formula  space group  case  functional  remark  result  experimental value
ScV₂N₂Cl  P6̄m2  -  PBEsol  -  volume 11.9 Å3/atom  -
PdHfO3  R-3  +1% uniaxial strain along [0001]  r²SCAN  -  volume 12.6 Å3/atom  -
ordered W₀.₃₇₅Mo₀.₆₂₅N  Cm  biaxially strained by +3% in the (001) plane, cell otherwise fixed  PBE  -  mean NN distance 2.184 Å; minimum distance from W to its nearest neighbors 2.153 Å; maximum first-shell W–neighbour separation r_max 2.292 Å  -
NbReS₃Te  P3m1  -  PBE+D3(BJ)  -  volumetric mass density 7.425 g/cm3; mean NN distance 2.480 Å; unit-cell parameter a 3.278 Å; c lattice constant 12.08 Å; Re-site bond length averaged over the 3 nearest neighbours 2.375 Å  -
GaS  -  sheet, +3% uniaxial strain in its plane, at right angles to a shortest lattice vector  PBE+D4  -  strain energy 6.315 meV per atom; in-plane uniaxial stress (+ tensile, − compressive) 2.360 N/m  -
rock-salt ZrN  -  -  PBEsol  -  enthalpy of formation -1.97 eV per atom  formation enthalpy = -88 kcal/mol (rock-salt, 298 K)
CdS  P6₃mc  lattice parameters set to CdSe values  PBE  -  bulk modulus B0 27 GPa  unstrained CdS (P63mc): bulk modulus = 61.5 GPa
SiC3  Imm2  -  PBE+D3(BJ)  -  average electron effective mass 0.41 m₀  -
Si₅CGe₄  I4̄m2  +1% (001) biaxial strain  PBE  -  average DOS within approximately ±0.2 eV of the Fermi level 0.068 states/eV per atom; strain energy 1.874 meV per atom; half-trace of the in-plane stress tensor (compression negative) 1.592 GPa  -
PdCoNi₆  P4/mmm  -  PET-OMat-S (machine-learned potential)  -  elastic stiffness constant C44 118.5 GPa; Poisson's ratio (Voigt–Reuss–Hill average) 0.305; polycrystalline longitudinal elastic wave velocity vl 5.741 km/s; transverse elastic wave velocity in the polycrystal 3.038 km/s; Debye temperature derived from elastic moduli 449.2 K  -
NiCrAlO4  Imma  -  PBE+U  -  enthalpy of formation -2.42 eV per atom  -
In₂GaAlS₆  P6̄m2  -  PBEsol+D3(BJ)-ATM  without LO-TO splitting  highest-frequency Γ mode without LO–TO splitting 460 cm^-1  -
Sc₂InGaN₄  Pmmm  -  PBEsol  -  enthalpy of formation -0.98 eV per atom  -
GaPO4  I-4  -  PET-OMat-S (machine-learned potential)  -  volume 15.6 Å3/atom  GaPO4 (P3121): volume = 12.74 Å³/atom (293 K, diffraction)
ordered ZnSe₀.₇₅Te₀.₂₅  P3m1  -  HSE06  -  theoretical minimum direct energy gap 1.612 eV  -
CoS₂  Pa3̄  -  PBEsol  doubtful  mean NN distance 2.206 Å  -
orthorhombic SiS₂  Ibam  biaxially strained by +2.4% in the (001) plane, cell otherwise fixed  PBE+D3(BJ)  -  ε(0) 5.2  -
CsN₃  P4/mmm  -  PBEsol  without LO-TO splitting  highest-frequency Γ mode without LO–TO splitting 2173 cm^-1  CsN3 (I4/mcm): highest zone-centre phonon = 2022 cm⁻¹ (azide antisymmetric stretch (nu3), infrared active)
Ge2STe  Pm  +1.6% biaxial strain in the (001) plane  PBE  -  maximum first-shell Ge–neighbour separation r_max 2.557 Å; out-of-plane strain ε⊥ for the (001) orientation -0.073 %  -
CuAu-ordered InGaSb2  P-4m2  +0.8% uniaxial strain along [100]  PBEsol  -  volume 31.7 Å3/atom  -
TaSiC₂  R3m  -  PW91  -  average DOS within approximately ±0.2 eV of the Fermi level 0.393 states/eV per atom; mean carrier speed at the Fermi energy 3.625 10⁵ m/s  -
Hf₃Ge₃N₈  R3  -  PBE0@PBE  -  theoretical minimum direct energy gap 3.293 eV  -
TaC  P-62m  -  PBE  -  volumetric mass density 13.08 g/cm3; mean NN distance 2.170 Å; unit-cell parameter a 5.308 Å; c lattice constant 3.012 Å; C-site bond length averaged over the 5 nearest neighbours 2.195 Å  TaC (fcc, Fm-3m): density = 14.5 g/cm³
ZnCrMnO₄  C2/c  -  PBE+U  -  theoretical k-mesh bandgap (can be wider than the actual bandgap, values under 0.1 eV given as 0) 1.20 eV  -
BaCaTi₂O₆  P4/mmm  uniaxial [110] strain of -0.5%  r²SCAN  -  average strain perpendicular to the loading direction 0.118 %  -
ReSTe  P6̄m2  -  PBE+D3(BJ)  -  average DOS within approximately ±0.2 eV of the Fermi level 0.848 states/eV per atom; G_Hill 22.76 GPa; VRH Young's modulus 59.13 GPa; elastic stiffness constant C11 94.14 GPa; elastic stiffness constant C12 63.11 GPa; elastic stiffness constant C13 19.61 GPa  -
Sr₂ZnWO₆  Fm3̄m  -  HSE06@PBE  -  theoretical band gap Eg 4.78 eV  -
Mo₂Pt  R32  -  WC  -  average DOS within approximately ±0.2 eV of the Fermi level 0.836 states/eV per atom  -
HfSSe  P6̄m2  -  PBE+D3(BJ)  -  volume 22.7 Å3/atom  -
AgAu₂N  P4/mmm  biaxially strained by +1% in the (001) plane, cell otherwise fixed  PBEsol  without LO-TO splitting  highest-frequency Γ mode without LO–TO splitting 474 cm^-1  -
MgW  Cmmm  -3% biaxial strain in the (010) plane  PBEsol  -  maximum first-shell Mg–neighbour separation r_max 3.254 Å; out-of-plane strain ε⊥ for the (010) orientation 2.024 %  -
Na3As-type Na₃Sb  -  -  PBEsol  -  theoretical band gap Eg 0.43 eV  band gap = 1.1 eV (α)